yttrium aluminum gallium nitride Y₄AlGaN₆ (No. 164), 1/1 SL / PBE / theoretical density: 5.773 g/cm³ / ⟨dNN⟩: 2.318 Å / lattice parameter a: 3.344 Å / c: 15.93 Å / mean bond length at the Al site for 6-fold coordination: 2.231 Å / mean bond length at the Ga site for 6-fold coordination: 2.259 Å
ZnMnSeS (P3m1), 4 + 4 superlattice / PBE / theoretical density: 4.176 g/cm³ / ⟨dNN⟩: 2.439 Å / lattice parameter a: 4.014 Å / c: 26.38 Å / mean bond length at the S site for 4-fold coordination: 2.425 Å / mean bond length at the Se site for 4-fold coordination: 2.504 Å
WTiIr₂ intermetallic (No. 25) / PBEsol / theoretical density: 17.35 g/cm³ / ⟨dNN⟩: 2.673 Å / lattice parameter a: 2.781 Å / unit cell dimension b: 4.446 Å / c: 4.770 Å / mean bond length at the Ti site for 12-fold coordination: 2.753 Å
ordered Si₀.₅Ge₀.₅O₂ (No. 216), 1/1 SL / LDA / theoretical density: 2.458 g/cm³ / ⟨dNN⟩: 1.617 Å / lattice parameter a: 7.635 Å / mean bond length at the Si site for 4-fold coordination: 1.599 Å / mean bond length at the Ge site for 4-fold coordination: 1.707 Å
L10 FePt / PBE / theoretical density: 14.89 g/cm³ / ⟨dNN⟩: 2.695 Å / lattice parameter a: 2.726 Å / c: 3.767 Å / mean bond length at the Pt site for 12-fold coordination: 2.705 Å [experimental value: a = 2.724, c = 3.72 Å (X-ray diffraction); FePt (tetraferroplatinum, tetragonal, P4/mmm): density 15.16 g/cm³]
hcp Ru (P63/mmc) / PBEsol / theoretical density: 12.61 g/cm³ / ⟨dNN⟩: 2.630 Å / lattice parameter a: 2.692 Å / c: 4.243 Å / mean bond length at the Ru site for 12-fold coordination: 2.661 Å [experimental value: density 12.2 g/cm³ (hexagonal close packed), a = 2.7, c = 4.27 Å (hcp, 298 K)]
ordered Mo₀.₅W₀.₅B₄ (No. 59), 2/2 SL / PBEsol / theoretical density: 7.226 g/cm³ / ⟨dNN⟩: 1.864 Å / lattice parameter a: 4.949 Å / unit cell dimension b: 5.765 Å / c: 5.901 Å / mean bond length at the W site for 12-fold coordination: 2.273 Å
ordered Al₀.₅Ga₀.₅N (No. 156), 3/3 SL / PBEsol / theoretical density: 4.744 g/cm³ / ⟨dNN⟩: 1.912 Å / lattice parameter a: 3.147 Å / c: 15.27 Å / mean bond length at the Ga site for 4-fold coordination: 1.937 Å / mean bond length at the Al site for 4-fold coordination: 1.905 Å
ReMoS₂TeSe (No. 6), 1/1 SL / PBE+D3(BJ) / theoretical density: 8.028 g/cm³ / ⟨dNN⟩: 2.461 Å / lattice parameter a: 5.647 Å / unit cell dimension b: 3.225 Å / c: 12.71 Å / β (conventional cell): 98.68 degrees
zirconium niobium carbide ZrNbC₂ (No. 123) / PBE / theoretical density: 7.147 g/cm³ / ⟨dNN⟩: 2.290 Å / lattice parameter a: 3.250 Å / c: 4.580 Å / mean bond length at the C site for 6-fold coordination: 2.295 Å
Ti2Pt2SiGe (P-4m2), 1 + 1 superlattice / LDA / theoretical density: 9.749 g/cm³ / ⟨dNN⟩: 2.524 Å / lattice parameter a: 4.132 Å / c: 5.851 Å / mean bond length at the Ge site for 4-fold coordination: 2.555 Å / mean bond length at the Si site for 4-fold coordination: 2.509 Å
SbNbCS (Imm2) / PBEsol / theoretical density: 6.459 g/cm³ / ⟨dNN⟩: 2.346 Å / lattice parameter a: 3.070 Å / unit cell dimension b: 3.089 Å / c: 14.03 Å / mean bond length at the Sb site for 6-fold coordination: 2.811 Å
GaAgSeS (No. 81), 2/2 SL / PBEsol / theoretical density: 5.262 g/cm³ / ⟨dNN⟩: 2.401 Å / lattice parameter a: 5.791 Å / c: 10.87 Å / mean bond length at the S site for 4-fold coordination: 2.414 Å / mean bond length at the Se site for 4-fold coordination: 2.511 Å
Nb2AsP (Pmn21), 2 + 2 superlattice / PBEsol / theoretical density: 7.421 g/cm³ / ⟨dNN⟩: 2.536 Å / lattice parameter a: 3.376 Å / unit cell dimension b: 6.781 Å / c: 11.40 Å / mean bond length at the P site for 6-fold coordination: 2.525 Å
ordered Ta₁.₅Nb₁.₅Sb (No. 148), 2/2 SL / PBE / theoretical density: 11.93 g/cm³ / ⟨dNN⟩: 2.717 Å / lattice parameter a: 7.483 Å / c: 18.35 Å / mean bond length at the Nb site for 14-fold coordination: 3.077 Å / mean bond length at the Ta site for 14-fold coordination: 3.075 Å
PtAu intermetallic (No. 67), 4/4 SL / PBEsol / theoretical density: 20.17 g/cm³ / ⟨dNN⟩: 2.739 Å / lattice parameter a: 2.767 Å / unit cell dimension b: 4.809 Å / c: 19.40 Å / mean bond length at the Au site for 10-fold coordination: 2.804 Å
palladium platinum arsenide PdPtAs₄ (No. 2), 1/1 SL / PBEsol / theoretical density: 8.554 g/cm³ / ⟨dNN⟩: 2.422 Å / lattice parameter a: 4.693 Å / unit cell dimension b: 4.725 Å / c: 6.149 Å / mean bond length at the Pd site for 4-fold coordination: 2.422 Å
Sn4SSeTe2 (Pm) / rev-vdW-DF2 / theoretical density: 5.952 g/cm³ / ⟨dNN⟩: 2.836 Å / lattice parameter a: 4.634 Å / unit cell dimension b: 4.284 Å / c: 11.82 Å / β (conventional cell): 90.25 degrees
LiLaCdSbAs (Pmmm), 2 + 2 superlattice / r2SCAN / theoretical density: 6.262 g/cm³ / ⟨dNN⟩: 2.907 Å / lattice parameter a: 4.218 Å / unit cell dimension b: 6.683 Å / c: 17.12 Å / mean bond length at the As site for 5-fold coordination: 2.834 Å
WMoGe₂Si₂ (No. 99), 2/2 SL / LDA / theoretical density: 9.575 g/cm³ / ⟨dNN⟩: 2.609 Å / lattice parameter a: 3.236 Å / c: 15.94 Å / mean bond length at the W site for 10-fold coordination: 2.646 Å / mean bond length at the Mo site for 10-fold coordination: 2.640 Å
SnZrS₂Te₂ (No. 156) / PBE+D3(BJ) / theoretical density: 5.636 g/cm³ / ⟨dNN⟩: 2.701 Å / lattice parameter a: 3.808 Å / c: 12.42 Å / mean bond length at the Te site for 3-fold coordination: 2.912 Å
cubic LaTiO3 (Pm-3m) / PBEsol / theoretical density: 6.537 g/cm³ / ⟨dNN⟩: 2.115 Å / lattice parameter a: 3.907 Å / mean bond length at the Ti site for 6-fold coordination: 1.954 Å [experimental value: a = 3.92 Å (diffraction)]
ThPSe (P4/nmm) / r2SCAN / theoretical density: 8.072 g/cm³ / ⟨dNN⟩: 2.963 Å / lattice parameter a: 4.090 Å / c: 8.411 Å / mean bond length at the Se site for 5-fold coordination: 3.086 Å
ordered Sn₀.₅Si₀.₅O₂ (No. 113) / r2SCAN / theoretical density: 5.926 g/cm³ / ⟨dNN⟩: 1.831 Å / lattice parameter a: 4.466 Å / c: 5.924 Å / mean bond length at the Si site for 6-fold coordination: 1.821 Å